## CaO6SrTi2 in I-42m, no. 121
GGA-PBE results
volume: 11.9 A^3/atom

## CrO8V2Zn2 in Cmce, no. 64
r²SCAN results
highest spin moment of any atom: 3.050 μ_B

## CuNi3O2F6 in P21/c
r²SCAN results
highest spin moment of any atom: 1.880 μ_B

## WMoO6 in Amm2, at 4.5 GPa
GGA-PBE results
remark: doubtful
harmonic average of the effective mass of holes over crystal directions: 1.600 m_0

## Mo2Ta2W in Fmmm, no. 69, uniaxial strain ∥ [001]: -0.8%
PET-OMAD-S (machine-learned potential) results
volume: 16.2 A^3/atom

## MoSi6W2 in C222, no. 21, under biaxial strain of +1% in the (010) plane
GGA-PBEsol results
E_strained − E_unstrained: 4.208 meV/atom
average in-plane stress (tensile positive): 5.085 GPa

## Cu2NiSn in F-43m, at 10 GPa
r²SCAN results
D(E) averaged from about 0.2 eV below to about 0.2 eV above EF: 0.333 states/eV per atom
mean Fermi speed: 9.487 10⁵ m/s

## Al7GaP8 in Pm, no. 6, uniaxial strain ∥ [010]: -2%
r²SCAN results
longest center-to-vertex distance in the Ga coordination polyhedron: 2.373 Å
mean ε_trans: 0.473 %

## CoRu3 in P-6m2, no. 187, under biaxial strain of +2% in the (0001) plane
GGA-PBE results
D(E) averaged from about 0.2 eV below to about 0.2 eV above EF: 1.259 states/eV per atom
mean Fermi speed: 3.455 10⁵ m/s

## Ge2Al2O5 in P-3m1
rev-vdW-DF2 results
volume: 11.1 A^3/atom

## AlGa2InO6 in Cm, no. 8, uniaxial strain ∥ [100]: +3.6%
r²SCAN results
longest center-to-vertex distance in the In coordination polyhedron: 2.037 Å
mean ε_trans: -3.620 %

## potassium nitrate-IV
DFT-LDA results
volume: 13.8 A^3/atom
experimental value: volume = 15.96 Å³/atom (298 K, diffraction)

## BaFeSTe in Pmm2, no. 25
GGA-PBEsol results
E_f: -0.89 eV atom⁻¹

## indium bismuthide (InBi) in Pmmn, no. 59, under biaxial strain of -3% in the (001) plane
RPBE+D3 results
remark: doubtful
mean Fermi speed: 9.474 10⁵ m/s

## cubic perovskite lanthanum aluminate
HSE results
theoretical band gap: 4.82 eV
experimental value: LaAlO3 (perovskite): band gap = 5.6 eV (d-state bandgap)

## nevskite (bismuth monoselenide) in P-3m1, no. 164, under biaxial strain of -4.5% in the (0001) plane
PBE+D3(BJ) results
average in-plane stress (tensile positive): -3.513 GPa

## CrHfN3Nb in P3m1, no. 156
r²SCAN results
remark: not the ground state; doubtful: it includes the strain energy of another functional's geometry
E_f: -1.24 eV atom⁻¹

## GeSn in P6_3mc, no. 186
GGA-PBE results
GH: 29.17 GPa
E_Hill: 72.19 GPa
elastic modulus C11: 88.13 GPa
elastic modulus C12: 28.70 GPa
elastic modulus C13: 18.99 GPa
elastic modulus C33: 102.7 GPa

## Co2HfSi2 in I4/mmm, +0.8% uniaxial strain along [001]
PET-OMAD-S (machine-learned potential) results
volume: 13.0 A^3/atom

## antimony (Sb) in P6_3/mmc, no. 194
DFT-LDA results
remark: doubtful: it includes the strain energy of another functional's geometry
energy per atom referenced to the Pm-3m structure: 105.7 meV/atom

## MoS2Se2W in Cm, no. 8, under biaxial strain of +1% in the (100) plane
PBE+D3(BJ) results
E_strained − E_unstrained: 2.686 meV/atom
average in-plane stress (tensile positive): 2.476 GPa

## BN in Fm-3m
rev-vdW-DF2 results
GH: 319.0 GPa
E_Hill: 749.1 GPa
energy per atom referenced to the P63/mmc structure: 1738 meV/atom
experimental value: BN (zincblende, F-43m): shear modulus = 399 GPa (single crystal, Brillouin scattering); BN (α, P63/mmc): Young's modulus = 84.83 GPa (ceramic, 298 K, hot-pressed, parallel to pressing direction)

## LaYAl2O6 in Fm-3m
HSE06@PBE results
theoretical band gap: 4.90 eV

## CdMg2 in Fm-3m, no. 225
PET-OMAD-S (machine-learned potential) results
volume: 24.9 A^3/atom

## molybdenum disulfide (MoS2), 2D sheet, keeping the MoSe2 lattice
GGA-PBE results
IP: 5.70 eV

## α-quartz SiO2 in P3221, +2% uniaxial strain along [0001]
HSE06@PBE results
theoretical smallest direct gap: 7.912 eV
experimental value: unstrained SiO2 (P42/mnm): optical gap = 8.75 eV (single crystal, 290 K, optical absorption threshold)

## AlAs8B7 in Imm2, no. 44
GFN1-xTB (tight binding) results
remark: doubtful: it relaxed to a cell whose proportions differ from the given one's by over 8%
volume: 16.0 A^3/atom

## wurtzite indium antimonide, uniaxial strain ∥ [1-100]: -0.75%
r²SCAN results
lowest optical phonon frequency at Γ (imaginary shown as negative): 31.69 cm^-1

## GeSi9 in R3m, no. 160, under biaxial strain of -0.75% in the (0001) plane
GGA-PBE results
lattice parameter a: 3.857 Å
c-axis length: 47.69 Å
density: 2.639 g/cm^3
average distance from each atom to its closest neighbor: 2.364 Å
smallest first-neighbour distance of germanium: 2.383 Å
longest center-to-vertex distance in the Ge coordination polyhedron: 2.421 Å

## BC2Co7Zn5 in Pmma, no. 51
GGA-PBE results
magnetic moment per atom: 0.03 μB/atom

## Pt2CuAl6 in P-3m1, at 6 GPa
TPSS results
D(E) averaged from about 0.2 eV below to about 0.2 eV above EF: 0.328 states/eV per atom

## Pt3Te2, 2D sheet
rSCAN results
vacuum work function: 4.09 eV